Calculated properties

According to DFT (r2SCAN), Ti3Si4 [Cmcm] has a compression modulus of 142 GPa.
According to r2SCAN+D4, Sc4GeTe4 [C2/m] has a total magnetic moment per atom of 0.00 Bohr magnetons per atom.
At the DFT (r2SCAN) level, the (110) facet of NiSi2 [Fm-3m] (no spin) shows a surface energy γ of 1.22 J m⁻².
At the r2SCAN+rVV10, from the Fermi surface level, In4Ac [Imma] shows a direction-averaged plasma frequency of 4.20 eV.
According to r2SCAN+rVV10, Rb3YB2O6 [Pnnm] has a volumetric mass density of 4.16 g/cm^3, an energy relative to competing phases of -15 meV per atom and a cohesive energy E_c of 5.74 eV/atom.
According to DFT (r2SCAN), the (10-1) facet of Y2GeO5 [C2/c] has an ionization energy of 7.17 eV.
According to DFT (r2SCAN), the (211) facet of FeB-type ZrSi has a surface energy γ of 1.81 J m⁻².
According to DFT (r2SCAN), the (102) facet of IrSc3Si3 [Pnma] has a surface energy γ of 1.70 J m⁻².
According to rev-vdW-DF2, Zr2Y3N4 [P-3m1] has a volume of 15.1 Å³/atom.
At the a fit to the RPA's screening (on r2SCAN's bands) level, Ag3SbS4 [Pmn2_1] shows a screening parameter μ of 1.23 Å⁻¹.
As measured, AlSb (F-43m) has a thermal conductivity of 57 W/(m K) (300 K, handbook value). At the Boltzmann equation in r2SCAN+rVV10 level, AlSb [F-43m] shows a fraction of the phonon thermal conductivity carried by interband tunneling at 300 K (r2SCAN BTE) of 0.56 %, a ratio of maximum to minimum directional lattice thermal conductivity at 300 K from the Boltzmann transport equation with the r2SCAN functional of 1.00, a κ_lat along the lowest-conductivity axis (T = 300 K, BTE, r²SCAN) of 56.30 W/m-K, an average phonon linewidth-to-frequency ratio at 300 K from the Boltzmann transport equation with r2SCAN of 0.18 % and a direction-averaged lattice contribution to the thermal conductivity at 300 K from Boltzmann transport theory at the r2SCAN level of 56.30 W/m-K.
At the r2SCAN+rVV10 level, AlZn2AgTe4 [I-42m] shows a κ_L along a at 300 K (BTE, r2SCAN) of 4.67 W/m-K, a lattice thermal conductivity along the b axis at 300 K (BTE, r2SCAN) of 4.67 W/m-K, a lattice contribution to the c-axis thermal conductivity at 300 K from Boltzmann transport theory at the r2SCAN level of 4.09 W/m-K, a Λ_50 at 300 K (phonon BTE, r2SCAN) of 143.9 nm, a mean κ_lat at 300 K with no phonon–isotope scattering (r2SCAN phonon BTE) of 4.53 W/m-K and a τ_4ph⁻¹/τ_tot⁻¹ for heat-carrying modes (r2SCAN-BTE, T = 300 K) of 22.0 %.
At the HSEsol level, HgMgS2 [I-42d] shows an E_f of -0.92 eV/atom.
According to DD-RSH-CAM with spin-orbit coupling, Mg2Ge2As3P [C2] has a computed band-gap energy of 1.87 eV.
According to Boltzmann equation in the hybrid HSE06, SrGaP [Pnma] has a proportion of lattice thermal conductivity due to interband phonon tunnelling at 300 K (Boltzmann transport, HSE06) of 3.32 % and a mean ratio of phonon linewidth to phonon frequency at 300 K from the Boltzmann equation with HSE06 force constants of 2.05 %.
At the Boltzmann equation in r2SCAN level, ZnLu2Se4 [Fd-3m] shows a fraction of the phonon thermal conductivity carried by interband tunneling at 300 K (r2SCAN BTE) of 4.57 %, a ratio of maximum to minimum directional lattice thermal conductivity at 300 K from the Boltzmann transport equation with the r2SCAN functional of 1.00, a lowest directional κ_L at 300 K (r2SCAN) of 4.19 W/m-K, an average phonon linewidth-to-frequency ratio at 300 K from the Boltzmann transport equation with r2SCAN of 1.58 % and a direction-averaged lattice contribution to the thermal conductivity at 300 K from Boltzmann transport theory at the r2SCAN level of 4.19 W/m-K.
At the r2SCAN+U level, UNiO4 [Imma] shows an E_f of -2.66 eV/atom.
At the G0W0 from r2SCAN level, ScRbO2 [P6_3/mmc] shows a G0W0-corrected r2SCAN minimum direct band gap of 6.45 eV and an E_g,dir − E_g (G0W0 on r2SCAN) of 0.47 eV.
According to DFT (r2SCAN), Pt6TaZr [P6_3/mmc] has a compression modulus of 263 GPa.
According to DFT (r2SCAN), Pd2YO4 [I4_1/a] has a volume of 11.8 Å³/atom.
According to r2SCAN+D4, the (021) facet of ScTe5 [Cmcm] has a surface energy γ of 0.23 J m⁻².
According to hybrid DFT (HSE06), InYTe2 [R-3m] has an E_f of -1.15 eV/atom.
At the r2SCAN+rVV10 level, Al2Ge4O12 [P-1] shows a volume of 12.6 Å³/atom.
According to r2SCAN+rVV10, the (101) facet of Cd2CaTe3 [Cc] has a surface energy γ of 0.38 J m⁻².